CaCl4Zn (I41/a) | DFT-PBEsol | shear modulus (Hill average): 15.58 GPa | Young's modulus (Hill average): 41.55 GPa | elastic constant C11: 72.85 GPa | elastic constant C12: 32.81 GPa | elastic constant C13: 28.02 GPa | elastic constant C33: 55.68 GPa
CaAgSeCl (R-3m) | optB88-vdW (remark: doubtful: it relaxed to a cell whose proportions differ from the given one's by over 8%) | formation energy: -1.66 eV/atom
elpasolite-type NaK2GaF6 (Fm-3m) | DFT-HSE06 | calculated band gap: 8.71 eV
Al4AsB2P5 (P3m1) | DFT-PBEsol (remark: without LO-TO splitting) | highest zone-center phonon frequency: 706 cm-1
Hg2PbS4Zn (I-42m) | DFT-PBEsol (remark: doubtful) | mean electronic relative permittivity: 8.198 | long-wavelength refractive index (mean over directions): 2.863
CaCuMgSi2 (I-4m2) | DFT-PBEsol | lowest optical phonon at the zone centre (negative if imaginary): 134.1 cm⁻¹
Hf2V3Mn (R-3m) | MACE-MPA-0 (machine-learned potential) | volume: 15.7 Å³/atom
AgO8Se2Tl (C2/m) | DFT-r2SCAN | mean distance from the Tl site to its 6 nearest neighbours: 2.259 Å
theta-MnN (I4/mmm), under uniaxial strain of +3% in the [110] direction | DFT-PBEsol | density of states within about 0.4 eV of the Fermi level: 0.516 states/eV per atom | highest zone-centre vibration of the computed cell: 532.6 cm⁻¹ | largest spin moment on one atom: 2.792 μB | uniaxial stress, positive in tension: 8.992 GPa; vs expt.: unstrained MnN (theta-MnN, tetragonally distorted NaCl type, I4/mmm): ordered moment = 3.3 μB (for Mn, 300 K, neutron powder diffraction)
VAg4 (C2/m) | HISS | calculated band gap: 0.00 eV
Ag2BO4Sc (I-4), under +3.6% shear between [100] and [001] | DFT-r2SCAN | static dielectric constant: 10.5
Pd4CuIn3 (P4/mmm) | r2SCAN+SOC | volume: 16.3 Å³/atom